DFT results

- PdTbC2 (Amm2): DFT (PBEsol) computed Eg 0.00 eV
- GaB3N2P2, isolated sheet: DFT-LDA (remark: doubtful) electron affinity χ 3.85 eV
- Ta2TiHfSi8 (P2): r2SCAN meta-GGA unit-cell edge length a 4.855 Å, unit cell dimension b 8.402 Å, cell parameter along the c axis 4.956 Å, D_calc 7.651 g cm⁻³, mean distance to the closest neighbouring atom 2.555 Å, angle between the a and c axes of the conventional cell 119.2 °
- C6H14S5 (C2), P = 3 GPa: HSE06+D3 computed smallest valence-to-conduction band gap at the same k-point 4.958 eV, hole effective mass mh* harmonically averaged over directions 1.421 m₀
- PbGe2SSe2 (Imm2): r2SCAN meta-GGA mean atomic volume 25.0 Å^3/atom
- AlYCO (R-3m): SevenNet-l3i5 (machine-learned potential) (remark: without LO-TO splitting) highest optical phonon frequency at Γ 695 cm⁻¹
- MoAgCl6 (R-3), +2% uniaxial strain along [1-100]: HSE06 hybrid DFT magnetic moment per atom 0.12 μB per atom
- Sn2Cd2AsSb3 (C2), -1.5% isotropic strain within the (100) plane: DFT (PBEsol) strain energy Es 2.587 meV atom⁻¹, ⟨σ∥⟩ (tension positive) -0.809 GPa
- V2Ti2C3 (R3m): PET-OMAD-S (machine-learned potential) mean atomic volume 10.3 Å^3/atom
- Pb5SO8 (P21/c), -2% biaxial strain in the (001) plane: mTASK computed smallest valence-to-conduction band gap at the same k-point 3.905 eV
- Pd5Pt2Co (I4/mmm): PBEsol+DMFT maximum PM-phase persistent d-shell moment 1.915 μB, maximum instantaneous local moment of a d shell 2.010 μB
- FePSe (P21/c), +0.75% uniaxial strain along [001]: r2SCAN meta-GGA mean atomic volume 14.5 Å^3/atom
- MoO2 (R3m): r2SCAN+D3(BJ) mean atomic volume 11.2 Å^3/atom; vs expt.: MoO2 (P21/c): volume = 10.83 Å³/atom (diffraction)
- Pd4Ag2Hg (Immm): PBEsol+DMFT maximum PM-phase persistent d-shell moment 0.020 μB, maximum instantaneous local moment of a d shell 0.561 μB, mass enhancement m*/m 1.017
- InB2 (P6/mmm): HSE06 hybrid DFT (remark: doubtful: it includes the strain energy of another functional's geometry) E_f 0.56 eV/atom
- SnGeO3 (R-3), +1% [11-20] uniaxial strain: rev-vdW-DF2 mean atomic volume 15.2 Å^3/atom